Simulation summary

Within PBE, Ag$_5$In$_3$ (space group P-3m1, #164) is found to have a lattice parameter along the a axis of 3.106 Å and a lattice parameter c of 20.25 Å.

Within r2SCAN, Zn substituting for Al (site 2 of 4) in Al8As7Sb (space group C2) (1 in 16) is found to have a lattice parameter along the a axis of 12.80 Å, a cell parameter along the b axis of 5.739 Å, a lattice parameter c of 11.48 Å, an avg. dopant–NN distance (4 neighbors) of 2.491 Å and a ΔV/V (per-atom volumes) of -0.159 %.

Substitutional In on the Cd site (site 2 of 2) in MgCd$_2$Zn$_3$O$_6$ (space group Cm, #8) (1 of 6 replaced) was studied in r2SCAN, where its lattice parameter along the a axis equals 12.39 Å, its cell parameter along the b axis equals 3.350 Å, its lattice parameter c equals 7.931 Å, its avg. dopant–NN distance (4 neighbors) equals 2.067 Å and its ΔV/V (per-atom volumes) equals 0.338 %.

alpha-quartz GeO$_2$ (space group P3$_2$21, #154) was studied in PBE, where its lattice parameter along the a axis equals 5.080 Å, its lattice parameter c equals 5.762 Å, its ρ equals 4.047 g/cc, its mean NN distance equals 1.765 Å and its average distance between Ge and its 4 nearest neighbours equals 1.768 Å. As measured, it has a = 4.987, c = 5.652 Å (alpha-quartz type, 300 K, diffraction) and a density of 4.21 g/cm³ (trigonal).

Within PBEsol, C14 HfAl$_2$ is found to have a lattice parameter along the a axis of 5.215 Å, a lattice parameter c of 8.651 Å, a ρ of 7.577 g/cc, a mean NN distance of 2.735 Å and a minimum interatomic distance of 2.544 Å. In the lab, it shows a = 5.244 Å (MgZn2 type (C14)) and a density of 7.532 g/cm³ (X-ray).

HfTiN (space group Cmmm) was studied in PBEsol, where its lattice parameter along the a axis equals 6.956 Å, its cell parameter along the b axis equals 7.474 Å, its lattice parameter c equals 3.119 Å, its ρ equals 9.845 g/cc, its mean NN distance equals 2.119 Å and its minimum interatomic distance equals 2.085 Å.

AgLi$_5$AlSn (space group R3m, #160) was studied in PBEsol, where its lattice parameter along the a axis equals 4.549 Å and its lattice parameter c equals 22.25 Å.

TaC (space group F-43m) was studied in PBE, where its lattice parameter along the a axis equals 4.833 Å, its ρ equals 11.36 g/cc, its mean NN distance equals 2.093 Å and its average distance between Ta and its 4 nearest neighbours equals 2.093 Å. Experimentally, TaC (NaCl type, Fm-3m) has a density of 14.5 g/cm³ (X-ray density).

Nb$_2$Cd$_3$P$_4$ (space group P-43m, #215) was studied in r2SCAN, where its lattice parameter along the a axis equals 5.838 Å.

Within PBE+D3(BJ), substitutional Ta on the W site in ordered W$_{0.5}$Mo$_{0.5}$SSe (space group P-3m1, #164) (1 of 6 replaced) is found to have a lattice parameter along the a axis of 3.229 Å, a lattice parameter c of 24.61 Å, an avg. dopant–NN distance (6 neighbors) of 2.499 Å and a ΔV/V (per-atom volumes) of 0.030 %.

Within PBE, ordered Si$_{0.5}$Ge$_{0.5}$ (space group P1, #1) is found to have a lattice parameter along the a axis of 3.978 Å, a cell parameter along the b axis of 6.518 Å and a lattice parameter c of 7.418 Å.

Within PBE, substitutional Sn on the Ge site (site 1 of 2) in ordered Si$_{2.5}$Ge$_{1.5}$C (space group C2, #5) (1 of 9 replaced) is found to have a lattice parameter along the a axis of 11.45 Å, a cell parameter along the b axis of 5.191 Å, a lattice parameter c of 8.102 Å, an avg. dopant–NN distance (2 neighbors) of 2.226 Å and a ΔV/V (per-atom volumes) of 1.720 %.

Within PBEsol, Si substituting for P in zinc-blende GaP (space group F-43m) (1 in 16) is found to have a lattice parameter along the a axis of 5.444 Å, an avg. dopant–NN distance (4 neighbors) of 2.363 Å and a ΔV/V (per-atom volumes) of 0.457 %.

Substitutional vanadium on the Nb site in TaNb$_2$P$_3$ (space group P-6m2, #187) (1 of 8 replaced) was studied in PBE, where its lattice parameter along the a axis equals 3.315 Å, its lattice parameter c equals 9.969 Å, its avg. dopant–NN distance (6 neighbors) equals 2.481 Å and its ΔV/V (per-atom volumes) equals -1.231 %.

Substitutional P on the O site (site 1 of 3) in ordered Ge$_{0.25}$Si$_{0.75}$O$_2$ (space group Cmmm, #65) (1 of 16 replaced) was studied in PBEsol, where its lattice parameter along the a axis equals 6.038 Å, its cell parameter along the b axis equals 6.374 Å, its lattice parameter c equals 5.626 Å, its avg. dopant–NN distance (3 neighbors) equals 2.131 Å and its ΔV/V (per-atom volumes) equals 8.387 %.

Substitutional Cd on the In site (site 3 of 3) in ScIn$_3$O$_6$ (space group R3, #146) (1 of 12 replaced) was studied in LDA, where its lattice parameter along the a axis equals 5.425 Å, its lattice parameter c equals 14.38 Å, its avg. dopant–NN distance (6 neighbors) equals 2.249 Å and its ΔV/V (per-atom volumes) equals 0.426 %.

Substitutional S on the Sb site in In$_3$PAsSb (space group Cm, #8) (dopant: S, 25%) was studied in r2SCAN, where its lattice parameter along the a axis equals 14.46 Å, its cell parameter along the b axis equals 4.352 Å, its lattice parameter c equals 6.168 Å, its avg. dopant–NN distance (4 neighbors) equals 2.690 Å and its ΔV/V (per-atom volumes) equals -1.088 %.

Substitutional Pb on the Tl site in Tl$_2$CdGeTe$_4$ (space group I-42m, #121) (dopant: Pb, 12.5%) was studied in PBEsol, where its lattice parameter along the a axis equals 8.263 Å, its lattice parameter c equals 6.991 Å, its avg. dopant–NN distance (10 neighbors) equals 3.475 Å and its ΔV/V (per-atom volumes) equals -1.482 %.

Substitutional Zn on the Ga site (site 1 of 5) in InGa$_5$P$_6$ (space group P3m1, #156) (dopant: Zn, 6.67%) was studied in PBE, where its lattice parameter along the a axis equals 3.921 Å, its lattice parameter c equals 19.54 Å, its avg. dopant–NN distance (4 neighbors) equals 2.391 Å and its ΔV/V (per-atom volumes) equals -0.281 %.

ZnSnO$_3$ (space group C2/m, #12) was studied in PBE, where its lattice parameter along the a axis equals 11.42 Å, its cell parameter along the b axis equals 3.250 Å and its lattice parameter c equals 8.436 Å.

Substitutional N on the O site (site 1 of 3) in MgSc$_2$GeO$_6$ (space group P2$_1$/c, #14) (1 of 24 replaced) was studied in r2SCAN, where its lattice parameter along the a axis equals 5.018 Å, its cell parameter along the b axis equals 5.323 Å, its lattice parameter c equals 9.027 Å, its avg. dopant–NN distance (4 neighbors) equals 2.119 Å and its ΔV/V (per-atom volumes) equals 0.835 %.

Within PBEsol, BaTa$_2$O$_6$ (space group Pbam, #55) is found to have a lattice parameter along the a axis of 6.087 Å, a cell parameter along the b axis of 10.42 Å, a lattice parameter c of 3.918 Å, a ρ of 7.958 g/cc, a mean NN distance of 2.020 Å and a minimum interatomic distance of 1.915 Å. Measurements on BaTa2O6 (hexagonal, P6/mmm) find a density of 7.65 g/cm³ (experimental density).

Within PBEsol, rock-salt SnSb (space group Fm-3m, #225) is found to have a lattice parameter along the a axis of 6.090 Å, a ρ of 7.073 g/cc, a mean NN distance of 3.045 Å and a minimum interatomic distance of 3.045 Å. Experimentally, SnSb (Fm-3m) has a = 6.13 Å (NaCl type) and a density of 6.94 g/cm³ (B1).

Within PBEsol, a 2D slab of MgI$_2$ is found to have a lattice parameter along the a axis of 4.127 Å and a vertical height h between the lowest and highest atoms of 3.337 Å.

Fe$_3$PtPdNi (space group Amm2, #38) was studied in PBEsol, where its lattice parameter along the a axis equals 3.685 Å, its cell parameter along the b axis equals 3.695 Å and its lattice parameter c equals 11.01 Å.

WPt2 (space group Immm) was studied in PBEsol, where its lattice parameter along the a axis equals 2.760 Å, its cell parameter along the b axis equals 3.938 Å and its lattice parameter c equals 8.264 Å.

Within PBEsol, VNbS$_4$ (space group Cmmm, #65) is found to have a lattice parameter along the a axis of 8.216 Å, a cell parameter along the b axis of 8.277 Å, a lattice parameter c of 3.216 Å, a ρ of 4.132 g/cc, a mean NN distance of 2.330 Å and a minimum interatomic distance of 2.289 Å.

Substitutional B on the C site in LaNiC$_2$ (space group Amm2, #38) (1 of 16 replaced) was studied in PBE, where its lattice parameter along the a axis equals 3.980 Å, its cell parameter along the b axis equals 4.602 Å, its lattice parameter c equals 6.147 Å, its average distance from the dopant site to its nearest neighbor equals 1.459 Å and its ΔV/V (per-atom volumes) equals 0.440 %.

Within r²SCAN+D3(BJ), substitutional Si on the Ga site in ordered In$_{0.5}$Ga$_{0.5}$Se$_{0.5}$Te$_{0.5}$ (space group R3m, #160) (dopant: Si, 25%) is found to have a lattice parameter along the a axis of 4.046 Å, a lattice parameter c of 25.22 Å, an avg. dopant–NN distance (4 neighbors) of 2.646 Å and a ΔV/V (per-atom volumes) of -0.552 %.

Within PBE, ZrRuNiSi2 (space group F222) is found to have a lattice parameter along the a axis of 5.424 Å, a cell parameter along the b axis of 5.429 Å, a lattice parameter c of 9.986 Å, a ρ of 6.939 g/cc, a mean NN distance of 2.456 Å and an average distance between Ru and its 4 nearest neighbours of 2.331 Å.

Within PBE, VWN$_2$ (space group Imm2, #44) is found to have a lattice parameter along the a axis of 2.829 Å, a cell parameter along the b axis of 5.523 Å, a lattice parameter c of 4.880 Å, a ρ of 11.45 g/cc, a mean NN distance of 2.126 Å and a minimum interatomic distance of 2.124 Å.

Mn$_3$Co$_3$Pt$_2$ (space group P4mm, #99) was studied in PBE (remark: not the ground state), where its lattice parameter along the a axis equals 3.790 Å and its lattice parameter c equals 7.444 Å.